Simulation summary

| crystal | space group | case | functional | remark | result | lab value |
|---|---|---|---|---|---|---|
| tetragonal Sc2NbPt9 intermetallic | P4/mmm, No. 123 | Ni_Pt defect (site 2 of 4), 1-in-18 replacement | r2SCAN+rVV10 | - | ΔE_sub 0.9 eV | - |
| MnNi5 intermetallic | - | (10-10)-oriented film, film thickness ca. 7 Å, Miller–Bravais indices {11-20} in the hexagonal parent, Pt substitution at the outermost Ni positions | vdW-DF-cx | - | WF 5.3 eV | - |
| Rh4Bi3PS4 | R3 | - | SCAN+rVV10 | doubtful: it includes the strain energy of another functional's geometry | formation energy from the elements -0.5 eV per atom | - |
| monoclinic palladium iridium silicide PdIr2Si2 | C2/m, No. 12 | - | DFT-r2SCAN | - | volume per atom 14 Å^3/atom | - |
| tetragonal CaNi2Cu4 intermetallic | I4/mmm, No. 139 | - | vdW-DF-cx | doubtful: it includes the strain energy of another functional's geometry | formation energy from the elements 0.0 eV per atom | - |
| triclinic zirconium titanium vanadium sulfide ZrTi2VS8 | P-1, No. 2 | Vac_Ti^{0} defect (site 1 of 2), 36-atom supercell | DFT-r2SCAN | - | average nearest-neighbor outward relaxation at the defect site 0.094 angstrom; maximum host-atom displacement Δr_max 0.209 angstrom | - |
| monoclinic Zn2SeTe | Cm, No. 8 | Br_Te defect (site 2 of 3), 1-in-9 replacement | DFT-HSE06 | doubtful: it includes the strain energy of another functional's geometry | ΔE_sub 1.3 eV | - |
| orthorhombic strontium tin oxide Sr2SnO4 | Cmce, No. 64 | Sc_Sn defect, 25% Sc substitution | HISS | - | calculated largest spacing between adjacent energy levels near the Fermi level 4.760 eV; calculated energy gap between occupied and unoccupied states 1.098 eV; total magnetic moment per cell 1 Bohr magnetons; largest single-site spin moment (m_max) 0.448 Bohr magnetons | undoped Sr2SnO4 (Cmce): optical gap 4.6 eV (roughly, at an unstated temperature, by optical absorption) |
| monoclinic zirconium titanium boride ZrTiB | Cm, No. 8 | - | rSCAN | doubtful: it includes the strain energy of another functional's geometry | formation energy from the elements -0.5 eV per atom | - |
| tetragonal Sr3Lu2O5Te | P4/mmm, No. 123 | - | DD-PBE0 | - | calculated E_gap 3.3 eV | - |
| rhombohedral indium gallium nitride InGa6N7 | R3, No. 146 | V_Ga^{0} defect (site 2 of 2), 28-atom supercell | DFT-r2SCAN | - | average nearest-neighbor outward relaxation at the defect site 0.210 angstrom; maximum host-atom displacement Δr_max 0.267 angstrom | - |
| orthorhombic lead oxide PbO2 | Pnnm, No. 58 | S_O defect, 1-in-16 replacement | SevenNet-0 (machine-learned potential) | - | ΔE_sub 2.1 eV | - |
| tetragonal Ba2UMnS4O2 | I4/mmm, No. 139 | - | DFT-PBEsol | doubtful: the cell and its end members may not have kept one structure | mixing enthalpy with respect to Fm-3m Ba2UMnO6 and Fm-3m Ba2UMnS6 -53.55 meV/atom | - |
| Fe2Al | I41/amd | (001) surface, 11.2 Å film | GAM | doubtful: it includes the strain energy of another functional's geometry | surface energy 2.4 J/m2 | - |
| NiAs-type AlAs | P63/mmc | Zn substituting for Al, 1 in 18 | DFT-HSE06 | - | ΔE_sub 1.0 eV | - |
| LaRhPdSbAs | - | (100)-oriented film, ~9 Å thick, indexed on the ordered crystal's axes, outermost Rh replaced by Ir | WC | - | mean density of states in a window of roughly ±0.2 eV centred on E_F 0.572 states/eV per atom | - |
| tetragonal HfPdCu intermetallic | P4/nmm, No. 129 | Pd_Hf^{0} defect, 24-atom host supercell, chemical potentials taken from the elemental phases | DFT-r2SCAN | - | formation energy 1.8 eV | - |
| LiInS2 | Pna21 | (100) surface, 10.3 Å film | r2SCAN+D3(BJ)-ATM | - | CBM depth below vacuum 4.0 eV | - |
| trigonal Ba2SH2 | P-3m1, No. 164 | - | DFT-r2SCAN | - | elastic tensor component C44 22.63 GPa; Hill-averaged Poisson ratio 0.258; longitudinal sound speed in the polycrystalline material 3.995 km s⁻¹; S-wave velocity of the polycrystalline material 2.282 km s⁻¹; Debye temperature from elastic wave velocities 255.3 K | - |
| tetragonal indium gallium aluminum phosphide InGa4Al3P8 | P-42m, No. 111 | Sb_P defect (next to 1 Al, 2 Ga and 1 In), 1-in-16 replacement | mBEEF | doubtful: it includes the strain energy of another functional's geometry | ΔE_sub 1.2 eV | - |
| orthorhombic iridium palladium germanide IrPdGe2(100) slab | Pmn2_1, No. 31 | thickness t = 7.3 Å | HISS+SOC | doubtful: it includes the strain energy of another functional's geometry | surface energy 1.8 J/m2 | - |
| wolframite-type MgMoO4 | - | vanadium atom occupying a molybdenum lattice site, 1-in-4 replacement | SOGGA | - | total magnetic moment per cell 0.999 Bohr magnetons; largest single-site spin moment (m_max) 0.190 Bohr magnetons | - |
| CrAs2 | C2/m | (100) surface, 15.3 Å film | vdW-DF2 | - | net spin moment 0.1 μB per atom | - |
| monoclinic calcium iridium oxide CaIrO4 | C2/c, No. 15 | - | optPBE-vdW | - | net spin moment 0.2 μB per atom | - |